First-principles data

Ba8CaSe3Te6 (No. 157) / r²SCAN / theoretical energy band gap: 2.00 eV
CaFAt, Sb-on-Ca substitution (Sb_Ca) in a sheet, 1-in-8 replacement / HISS (remark: doubtful) / ionization energy: 5.61 eV
Ga (No. 63), (010) surface, 8.0 Å thick layer / HSE06 / theoretical energy band gap: 0.00 eV [measured: bulk Ga (Cmce): band gap 0 eV (a metal, no gap)]
ZrTiAs2Te2 (No. 44), neutral As antisite on the Ti site (As_Ti), 30 atoms per supercell, pure elements as reference / r2SCAN+SOC (remark: doubtful: it includes the strain energy of another functional's geometry) / ΔEf: 4.29 eV